{"formula": "TiSnO4", "case": "(010)-oriented slab, about 10 Å thick ({110} on the underlying tetragonal axes)", "xc": "DFT-PBE", "lattice parameter a [Å]": 3.095, "b-axis length [Å]": 6.703, "average distance from each atom to its closest neighbor [Å]": 1.982, "thickness between the outermost atoms [Å]": 9.070}
{"formula": "Ag3Cu3Sn2", "sg": "Pm", "case": "Cd substituting for Ag (site 3 of 3), 1 in 12", "xc": "DFT-PBEsol", "lattice parameter a [Å]": 4.913, "b-axis length [Å]": 4.429, "lattice constant c [Å]": 5.976, "average distance from the dopant site to its 12 nearest neighbors [Å]": 2.912, "atomic volume change ΔΩ/Ω0 [%]": 0.867}
{"formula": "Mg7Li", "sg": "P-6m2", "case": "Ag dopant on a Mg site (site 2 of 3), 1 in 21", "xc": "DFT-PBEsol", "lattice parameter a [Å]": 6.275, "lattice constant c [Å]": 5.040, "average distance from the dopant site to its 12 nearest neighbors [Å]": 3.056, "atomic volume change ΔΩ/Ω0 [%]": -2.460}
{"formula": "ordered PbSe0.5Te0.5", "sg": "R-3m", "xc": "DFT (LDA)", "lattice parameter a [Å]": 4.388, "lattice constant c [Å]": 21.46, "mass density [g/cm³]": 8.644, "average distance from each atom to its closest neighbor [Å]": 3.068, "separation of the closest pair of atoms [Å]": 3.033}
{"formula": "ilmenite CdTiO3", "sg": "R-3", "xc": "DFT-r2SCAN", "lattice parameter a [Å]": 5.260, "lattice constant c [Å]": 14.92, "mass density [g/cm³]": 5.805, "average distance from each atom to its closest neighbor [Å]": 1.958, "separation of the closest pair of atoms [Å]": 1.890, "lab value": "a = 5.248, c = 14.906 Å (ilmenite, low-temperature form), density = 5.8 g/cm³ (ilmenite)"}
{"formula": "Ni2GaAl2", "sg": "P3m1", "xc": "DFT-PBEsol", "lattice parameter a [Å]": 3.996, "lattice constant c [Å]": 4.855, "mass density [g/cm³]": 5.964, "average distance from each atom to its closest neighbor [Å]": 2.413, "separation of the closest pair of atoms [Å]": 2.402}
{"formula": "TaMoS4", "sg": "P-6m2", "case": "As dopant on a S site (next to 3 Mo), 1 in 36", "xc": "PBE+D3(BJ)", "lattice parameter a [Å]": 3.234, "lattice constant c [Å]": 11.97, "average distance from the dopant site to its 3 nearest neighbors [Å]": 2.551, "atomic volume change ΔΩ/Ω0 [%]": -0.015}
{"formula": "SnSi5C6", "sg": "P3m1", "case": "N dopant on a C site (site 1 of 6), 1 in 18", "xc": "DFT-PBE", "lattice parameter a [Å]": 3.180, "lattice constant c [Å]": 15.61, "average distance from the dopant site to its 4 nearest neighbors [Å]": 1.952, "atomic volume change ΔΩ/Ω0 [%]": -0.597}
{"formula": "eta-AuSn4", "sg": "Ccce", "xc": "DFT-PBEsol", "lattice parameter a [Å]": 6.557, "b-axis length [Å]": 11.75, "lattice constant c [Å]": 6.447, "lab value": "a = 6.516 Å (298 K, Bond X-ray diffractometry, on the paper's own axes)"}
{"formula": "TaNb2BiO10", "sg": "Amm2", "case": "Mo dopant on a Nb site (site 1 of 2), 1 in 4", "xc": "DFT-PBE", "lattice parameter a [Å]": 7.228, "b-axis length [Å]": 7.359, "lattice constant c [Å]": 9.611, "average distance from the dopant site to its 5 nearest neighbors [Å]": 1.864, "atomic volume change ΔΩ/Ω0 [%]": 0.818}
{"formula": "MoSi3C4", "sg": "P3m1", "xc": "DFT-PBEsol", "lattice parameter a [Å]": 3.088, "lattice constant c [Å]": 10.58, "mass density [g/cm³]": 4.340, "average distance from each atom to its closest neighbor [Å]": 1.901, "separation of the closest pair of atoms [Å]": 1.882}
{"formula": "YCuAsP", "sg": "P4/nmm", "case": "Pb dopant on an As site, 12.5% Pb", "xc": "DFT-PBEsol", "lattice parameter a [Å]": 3.812, "lattice constant c [Å]": 9.645, "average distance from the dopant site to its 8 nearest neighbors [Å]": 2.939, "atomic volume change ΔΩ/Ω0 [%]": 1.931}
{"formula": "NbMoS3Se", "sg": "P3m1", "case": "Te substituting for S (site 2 of 3), 1 in 12", "xc": "PBE+D3(BJ)", "lattice parameter a [Å]": 3.276, "lattice constant c [Å]": 12.24, "average distance from the dopant site to its 3 nearest neighbors [Å]": 2.704, "atomic volume change ΔΩ/Ω0 [%]": 2.513}
{"formula": "Cr3NiSb4", "sg": "P-3m1", "case": "As dopant on a Sb site (next to 6 Cr), 25% As", "xc": "DFT-PBEsol", "lattice parameter a [Å]": 3.831, "lattice constant c [Å]": 11.16, "average distance from the dopant site to its 6 nearest neighbors [Å]": 2.571, "atomic volume change ΔΩ/Ω0 [%]": -5.245}
{"formula": "ordered In0.2Ga0.8P0.4As0.6", "sg": "R3m", "xc": "DFT-PBE", "lattice parameter a [Å]": 4.056, "lattice constant c [Å]": 49.87}
{"formula": "Sn5SiGe6", "sg": "P3m1", "xc": "DFT-PBEsol", "lattice parameter a [Å]": 4.261, "lattice constant c [Å]": 20.83}
{"formula": "α-CdIn2Se4", "xc": "DFT-PBEsol", "lattice parameter a [Å]": 5.782, "lattice constant c [Å]": 5.922, "mass density [g/cm³]": 5.519, "average distance from each atom to its closest neighbor [Å]": 2.613, "mean In–neighbor distance (4 nearest neighbors) [Å]": 2.608, "lab value": "a = 5.81, c = 5.81 Å (α, 300 K), density = 5.54 g/cm³ (direct experimental density, not x-ray)"}
{"formula": "Zr3SiO8", "sg": "P-43m", "case": "Ga dopant on a Si site, 1 in 4", "xc": "DFT-PBEsol", "lattice parameter a [Å]": 5.029, "average distance from the dopant site to its 4 nearest neighbors [Å]": 1.861, "atomic volume change ΔΩ/Ω0 [%]": 1.042}
{"formula": "ordered Sn0.5Ge0.5O2", "sg": "Cmmm", "case": "In dopant on a Ge site, 1 in 4", "xc": "DFT-PBE", "lattice parameter a [Å]": 6.684, "b-axis length [Å]": 6.706, "lattice constant c [Å]": 3.132, "average distance from the dopant site to its 6 nearest neighbors [Å]": 2.154, "atomic volume change ΔΩ/Ω0 [%]": 4.886}
{"formula": "WS3", "sg": "Pm-3m", "xc": "DFT-r2SCAN", "lattice parameter a [Å]": 4.661, "mass density [g/cm³]": 4.591, "average distance from each atom to its closest neighbor [Å]": 2.331, "mean S–neighbor distance (2 nearest neighbors) [Å]": 2.331}
{"formula": "tetragonal YC2", "sg": "I4/mmm", "case": "Zr substituting for Y, 1 in 8", "xc": "DFT-r2SCAN", "lattice parameter a [Å]": 3.642, "lattice constant c [Å]": 6.143, "average distance from the dopant site to its 10 nearest neighbors [Å]": 2.540, "atomic volume change ΔΩ/Ω0 [%]": -2.518}
{"formula": "Na3WN3", "sg": "Cc", "xc": "DFT-PBE", "lattice parameter a [Å]": 13.84, "b-axis length [Å]": 11.12, "lattice constant c [Å]": 6.431, "angle between the a and c axes of the conventional cell [°]": 117.1, "lab value": "a = 13.81, b = 10.983, c = 6.395 Å (diffraction, on the paper's own axes)"}
{"formula": "alpha-TiCl3", "sg": "R-3", "case": "Sn substituting for Ti, 25% Sn", "xc": "r2SCAN+D3(BJ)", "lattice parameter a [Å]": 6.390, "lattice constant c [Å]": 17.11, "average distance from the dopant site to its 6 nearest neighbors [Å]": 2.723, "atomic volume change ΔΩ/Ω0 [%]": 12.40}
{"formula": "Sb2Te3", "sg": "Pnma", "xc": "PBE+D3(BJ)", "lattice parameter a [Å]": 12.50, "b-axis length [Å]": 4.219, "lattice constant c [Å]": 12.01, "mass density [g/cm³]": 6.565, "average distance from each atom to its closest neighbor [Å]": 2.912, "avg. interlayer spacing [Å]": 6.252, "lab value": "Sb2Te3 (trigonal, R-3m): density = 6.47 g/cm³"}
{"formula": "ordered GaTe0.75Se0.25", "sg": "P3m1", "case": "Br dopant on a Te site (site 2 of 3), 1 in 12", "xc": "r2SCAN+D3(BJ)", "lattice parameter a [Å]": 3.998, "lattice constant c [Å]": 16.70, "average distance from the dopant site to its 3 nearest neighbors [Å]": 2.689, "atomic volume change ΔΩ/Ω0 [%]": -0.552}
{"formula": "ZrVCoSi2", "sg": "I-4m2", "case": "Ge dopant on a Si site, 10% Ge", "xc": "DFT-PBEsol", "lattice parameter a [Å]": 3.726, "lattice constant c [Å]": 10.38, "average distance from the dopant site to its 5 nearest neighbors [Å]": 2.394, "atomic volume change ΔΩ/Ω0 [%]": 0.614}
{"formula": "tausonite (SrTiO3)", "xc": "DFT (LDA)", "lattice parameter a [Å]": 3.862, "mass density [g/cm³]": 5.291, "average distance from each atom to its closest neighbor [Å]": 2.091, "mean Sr–neighbor distance (12 nearest neighbors) [Å]": 2.731, "lab value": "a = 3.9 Å (cubic perovskite, ceramic, 298 K, powder XRD), density = 5.123 g/cm³ (298 K)"}
{"formula": "PbSiGe2", "sg": "Pmm2", "xc": "DFT-PBE", "lattice parameter a [Å]": 4.206, "b-axis length [Å]": 4.246, "lattice constant c [Å]": 6.090}
{"formula": "Li2CuO2", "sg": "Immm", "case": "F dopant on an O site, 10% F", "xc": "DFT-PBE", "lattice parameter a [Å]": 2.941, "b-axis length [Å]": 3.720, "lattice constant c [Å]": 9.371, "average distance from the dopant site to its 6 nearest neighbors [Å]": 2.060, "atomic volume change ΔΩ/Ω0 [%]": 1.746}
{"formula": "KBiHf2O6", "sg": "Amm2", "xc": "DFT-PBEsol", "lattice parameter a [Å]": 8.223, "b-axis length [Å]": 5.749, "lattice constant c [Å]": 5.889, "mass density [g/cm³]": 8.363, "average distance from each atom to its closest neighbor [Å]": 2.128, "mean K–neighbor distance (20 nearest neighbors) [Å]": 3.219}
{"formula": "PbSi4Ge5", "sg": "I-4", "xc": "DFT-PBEsol", "lattice parameter a [Å]": 8.960, "lattice constant c [Å]": 5.682}
{"formula": "ordered Mg0.5Zn0.5O", "sg": "Cm", "case": "under -1.5% of biaxial strain in the (10-10) plane ({211} on the underlying cubic axes)", "xc": "DFT-PBEsol", "lattice parameter a [Å]": 5.689, "b-axis length [Å]": 3.186, "lattice constant c [Å]": 5.530}